First-principles data

In experiments on unstrained Fe3O4 (Fd-3m), the volume is 10.56 Å³/atom (diffraction). Calculations on magnetite (Fe3O4) [#227] (+1.2% uniaxial strain along [111]) with CHGNet 0.3.0 (machine-learned potential) (remark: not the ground state) yield an average volume per atom of 11 Å^3/atom.
Calculations on FeCoPtNi [Pmmm] (+1.5% biaxial strain in the (001) plane) with EAM (force field) yield an average volume per atom of 12 Å^3/atom.
Calculations on GeBiGaSe4 [I-4m2] (at 3 GPa) with SevenNet-l3i5 (machine-learned potential) yield an average volume per atom of 24 Å^3/atom.
With GGA-PBE, we obtain for SnGe3Si2N8 [Pm] an average volume per atom of 13 Å^3/atom.
With r2SCAN+D3(BJ), we obtain for TiSn3Se8 [#10] (+0.75% biaxial strain in the (100) plane) an average volume per atom of 26 Å^3/atom.
With GGA-PBE, we obtain for LaScSi2O7 [C2] (+2.4% biaxial strain in the (010) plane) an average volume per atom of 13 Å^3/atom.
In the lab, unstrained Ta3Au (Pm-3n) shows a volume of 17.78 Å³/atom (diffraction). With PET-OMat-S (machine-learned potential), we obtain for A15 Ta3Au [#223] (+1.5% biaxial strain in the (001) plane) an average volume per atom of 18 Å^3/atom.
In the lab, GaAs (F-43m) shows a volume of 22.59 Å³/atom (diffraction). With CHGNet 0.3.0 (machine-learned potential), we obtain for rock-salt GaAs [#225] an average volume per atom of 20 Å^3/atom.
With GGA-PBE, we obtain for VNbCN [#156] an average volume per atom of 10 Å^3/atom.
Calculations on CoPt6Si [#123] with DFT-LDA yield an average volume per atom of 14 Å^3/atom.
With GGA-PBEsol, we obtain for In3Al4P3As4 [#160] (+0.8% uniaxial strain along [0001]) an average volume per atom of 24 Å^3/atom.
In experiments on unstrained Li2CdSnS4 (Pmn21), the volume is 22.48 Å³/atom (296 K, diffraction). With r2SCAN meta-GGA, we obtain for Li2CdSnS4 [#31] (+1.2% biaxial strain in the (001) plane) an average volume per atom of 23 Å^3/atom.
Calculations on ordered PdGe0.5Si0.5 [#4] (+1.6% biaxial strain in the (001) plane) with GGA-PBEsol yield an average volume per atom of 15 Å^3/atom.
With SevenNet-0 (machine-learned potential), we obtain for Sr2HfPbO6 [#123] an average volume per atom of 15 Å^3/atom.
In experiments on Sc3BSn (Pm-3m), the volume is 19.10 Å³/atom (diffraction). Calculations on Sc3BSn [#221] with r2SCAN meta-GGA yield an average volume per atom of 20 Å^3/atom.
With SevenNet-0 (machine-learned potential), we obtain for LaSc2SbO6 [#155] an average volume per atom of 13 Å^3/atom.